Calculated properties

orthorhombic tridymite (silicon dioxide) [C222₁, No. 20], uniaxial strain ∥ [010]: +1% | PBE+D3 | average electron effective mass: 0.56 m_e [measured: SiO2 (amorphous): electron mass = 0.5 m_e (film, tunnelling effective mass, thermally grown thin oxide, Fowler-Nordheim tunnelling)]
potassium iron disulfide [C2/c, No. 15] | PET-OMat-S (machine-learned potential) | enthalpy of formation: -0.8 eV per atom
Ba₂O₆SnZr [P4/mmm, No. 123] | RPBE (remark: doubtful) | hole effective mass (harmonic mean over directions): 1.294 m_e
pyrite-type TiO2 [Pa-3], at 8 GPa | PET-OMAD-S (machine-learned potential) | V/N: 9 Å³/atom [measured: TiO2 (P42/mnm) at ambient pressure: volume = 10.41 Å³/atom (diffraction)]
MoO₉W₂ [Cmmm, No. 65], under 10 GPa | PBE | V/N: 15 Å³/atom
cubic IrO₃Sr | vdW-DF-C09 | density of states within about 0.2 eV of the Fermi energy: 0.856 states/eV per atom
Ba₂OS [R3̄m, No. 166], (0001) in-plane biaxial strain of +2%, no out-of-plane cell relaxation | HSE06@PBE | theoretical E_g (direct): 3.300 eV
AlGa₃N₆Sc₂ [P3m1, No. 156], uniaxial ε_[0001] = +2%, ε_⊥ = 0 | PBEsol | average electron effective mass: 0.40 m_e
BLaTi₃ [Pm3̄m, No. 221] | PBE (remark: doubtful) | density of states within about 0.2 eV of the Fermi energy: 1.324 states/eV per atom
trigonal elemental selenium | LDA | V/N: 23 Å³/atom [measured: volume = 27.10 Å³/atom (diffraction)]
ordered GeS₀.₂₅Se₀.₇₅ [Pm, No. 6], uniaxial strain ∥ [001]: -0.5% | rev-vdW-DF2 | lattice parameter along the a axis: 4.379 angstrom | lattice parameter b: 3.838 angstrom | cell length c: 10.83 angstrom | ρ_calc: 5.106 g/cc | nearest-neighbor distance averaged over all atoms: 2.542 angstrom | minimum distance from Se to its nearest neighbors: 2.584 angstrom
ordered Si₀.₅Ge₀.₅ [P6̄m2, No. 187], biaxially strained by +2.4% in the (101̄0) plane | PBE (remark: without LO-TO splitting) | highest optical phonon frequency at Γ: 457 cm^-1 [measured: Si0.5Ge0.5 (diamond-type random alloy, Fd-3m): highest zone-centre phonon = 490 cm⁻¹ (film, 300 K, Raman scattering)]
cubic NbO₃Sr, uniaxial strain ∥ [110]: -1% | LDA | lowest zone-center optical phonon frequency (negative if imaginary): 101.3 cm^-1
AuCu₃Sn₄ [C2, No. 5], biaxially strained by -1% in the (001) plane | r2SCAN | longest Au bond length in the first coordination shell: 2.810 angstrom | (001) out-of-plane strain: 0.967 %
Br₄SnSr [P4/nmm, No. 129], under 1 GPa | r2SCAN+rVV10 | lattice parameter along the a axis: 5.541 angstrom | cell length c: 11.66 angstrom | ρ_calc: 4.880 g/cc | nearest-neighbor distance averaged over all atoms: 2.928 angstrom | minimum distance from Br to its nearest neighbors: 2.684 angstrom | longest Br bond length in the first coordination shell: 3.478 angstrom
CuAlTi2O6 [R3] | rigid-ion Morse (force field) | V/N: 10 Å³/atom